Computed values

At the DFT (PBE) level, NaGaSeTe [P4/mmm] shows a V/N of 24.8 A^3/atom. At the PET-OMAD-S (machine-learned potential) level, NbZrSi₂O₈ [I4̄m2] (+3% equibiaxial strain in (110)) shows a strain energy per atom of 17.25 meV/atom and a mean in-plane stress σ_∥ (positive = tensile) of 8.363 GPa. At the PET-OMAD-S (machine-learned potential) level, cuprostibite (Cu₂Sb) shows a V/N of 15.8 A^3/atom. In the lab, it shows a volume of 16.28 Å³/atom (diffraction). According to vdW-DF-C09, Si₂Ge₂C [Cm] (remark: doubtful) has a DOS near E_F (about ±0.2 eV) of 0.071 states/eV per atom. According to PBE+D3, ordered Na₀.₇₅Rb₀.₂₅F [Imma] (Imma atomic arrangement with 50% mixed pairs) has a formation enthalpy of -2.65 eV/atom. At the MACE-MPA-0 (machine-learned potential) level, Sc₂CO [R3̄m] (+1.6% equibiaxial strain in (0001)) shows a V/N of 12.4 A^3/atom. At the DFT (PBEsol) level, Sr₂GaMnO₅F [Pmmm] (sheared by +1.5% between the [100] and [001] axes) (remark: not the ground state; doubtful) shows a DOS near E_F (about ±0.2 eV) of 0.091 states/eV per atom and a spin polarization P close to the Fermi level of 86.95 %. At the DFT (PBE) level, Rb₃BrI₂ [P3̄m1] shows a formation enthalpy of -1.70 eV/atom. According to DFT (PBEsol), ordered Hf₀.₅Zr₀.₅O₂ [P4̄m2] (+1.5% equibiaxial strain in (001)) has a unit cell dimension a of 3.623 Å, a unit-cell parameter c of 5.125 Å, a ρ of 8.239 g/cc, a mean nearest-neighbour distance of 2.081 Å, a shortest Zr nearest-neighbour distance of 2.086 Å and a largest Zr–ligand distance in the first coordination shell of 2.086 Å. At the SevenNet-0 (machine-learned potential) level, Ga3AlSe6 [Cm] (remark: doubtful: it relaxed to a cell whose proportions differ from the given one's by over 8%) shows a frequency of the lowest Γ-point optical mode (negative values denote imaginary frequencies) of 38.21 cm-1. According to DFT (PBE), ordered W₀.₅Mo₀.₅O₃ [Cmm2] (+2% [100] uniaxial strain) has a largest O–ligand distance in the first coordination shell of 1.817 Å and a mean transverse normal strain of -0.714 %. According to DFT (PBE), a sheet of TaMoS2Se2 has a mean nearest-neighbour distance of 2.477 Å, a z_max − z_min of the atomic positions of 3.452 Å, a unit cell dimension a of 3.343 Å, a b-axis length of 5.779 Å and an avg. NN distance at the Ta site (6 neighbors) of 2.526 Å. At the DFT (PBE) level, MgCdZn2S4 [P3m1] (-0.75% uniaxial strain along [11-20]) shows a V/N of 22.2 A^3/atom. At the DFT (PBEsol) level, wurtzite CdTe (-1% equibiaxial strain in (112̄0)) shows a strain energy per atom of 1.500 meV/atom and a mean in-plane stress σ_∥ (positive = tensile) of -0.609 GPa. At the revPBE+D3(BJ) level, InAl₆ [C2/m] shows a computed band gap of 0.00 eV. According to SevenNet-l3i5 (machine-learned potential), Mo4MnFeB4 [P4/m] has a formation enthalpy of -0.45 eV/atom.